First-principles data

SCAN+rVV10 gives B1 MgSe a computed band gap Eg of 2.4 eV. In experiments on MgSe (zinc blende, F-43m), the band gap is 4.05 eV (300 K).
PET-OMAD-S (machine-learned potential) gives TiAlSi in P-62m a V/N of 15 Å³/atom.
DFT (r2SCAN) gives Hf2TiPt9 in P-3m1 (remark: without LO-TO splitting) a maximum zone-center phonon frequency (no LO-TO splitting) of 201 1/cm.
WC gives Fe2CoNiPd4P4 in I-42m (+4.5% [100]/[001] shear strain) a density of states within about 0.4 eV of the Fermi energy of 0.389 states/eV per atom.
hybrid DFT (HSE06) predicts that YAsTe in P4/nmm (constrained to the ScAsTe lattice) has a density of states within about 0.2 eV of the Fermi energy of 0.260 states/eV per atom.
r2SCAN+rVV10 predicts that rocksalt GeSe in Fm-3m has a highest phonon frequency at q = 0 for the cell used in the calculation of 108.3 1/cm.
DFT (r2SCAN) predicts that GaTaO4 in Cmmm (ε_[010] = +1%, uniaxial) has a strain energy Es of 0.760 meV atom⁻¹ and a uniaxial stress (tension positive) of 2.374 GPa.
LAK predicts that Ge2SSe2Te in P3m1 has a density of states within about 0.2 eV of the Fermi energy of 0.377 states/eV per atom.
hybrid DFT (HSE06) predicts that CsAgPbF6 in P312 (on the lattice of CsNaPbF6) has a computed Eg (direct) of 2.874 eV.
PBEsol+DMFT predicts that NbWRu6Si4 in I4/mmm has a max. long-lived d moment (PM state) of 0.071 μB, a largest equal-time local magnetic moment of any d shell of 1.700 μB and a quasi-particle mass in units of the bare band mass of 1.081.
DFT (r2SCAN) predicts that MnFeInGa in Pmmm (remark: without LO-TO splitting) has a maximum zone-center phonon frequency (no LO-TO splitting) of 223 1/cm.
DFT-PBEsol gives SrSiN2 in I-42d a directionally averaged hole effective mass (harmonic mean) of 1.289 mₑ, a Voigt–Reuss–Hill shear modulus of 71.73 GPa, a Hill Young's modulus EH of 183.6 GPa, a C11 of 306.7 GPa and a C12 of 73.24 GPa.
DFT-PBEsol predicts that ScSbF6 in C2/m (constrained to the InSbF6 lattice) has an average nearest-neighbor distance of 2.037 Å and a mean Sc-site bond distance (CN = 6) of 2.017 Å.
DFT-PBEsol predicts that SrMgO4 in C2 has a K0 of 101 GPa.
DFT-PBEsol predicts that LaRhTe in F-43m (remark: doubtful) has a static dielectric constant ε0 of 23.
DFT (r2SCAN) predicts that CaNb2O6 in C2/m ((001)-plane biaxial strain: -0.5%) has a min. optical phonon freq. at Γ (imag. as negative) of 147.5 1/cm, a one-third of the trace of the high-frequency dielectric tensor of 3.963 and a long-wavelength refractive index n∞ averaged over polarisation directions of 1.991. In experiments on unstrained CaNb2O6 (Pbcn), the refractive index is 2.19 (along c, immersion in S-Se melts).